Computed values

* alpha-quartz SiO2 (space group P3221): PET-MAD-S 1.6 (machine-learned potential) energy relative to the Pna21 structure -5.23 meV/atom
* HfZrSnSe₆ (space group P3m1): PBE+D3(BJ) theoretical band gap 0.20 eV
* Co₂MoVSb₄ (space group P-6m2): PET-OMat-S (machine-learned potential) volume 18.5 Å³ per atom
* SrRuN₂ (space group P4/nmm): optB88-vdW energy of formation -0.38 eV per atom
* ZrPtSi (space group P4₂22), [100] axis strained uniaxially by +0.5%: PET-OMAD-S (machine-learned potential) volume 18.9 Å³ per atom [expt.: unstrained ZrPtSi (Pnma): volume 16.17 Å³/atom (295 K, diffraction)]
* ordered SnS₀.₆Se₁.₄ (space group Cm), strained +3.6% in shear between [010] and [100]: PET-OMAD-S+D3(BJ) (machine-learned potential) energy relative to the unstrained cell 3.359 meV/atom, shear stress 1.297 GPa
* ScLiC₂ (space group P4/nmm): PET-OMat-S (machine-learned potential) lowest optical phonon at the zone centre (negative if imaginary) 176.9 cm⁻¹
* Zr3Si3N8 (space group R-3m): GLLB-SC hole mass (harmonic mean over directions) 0.725 m_e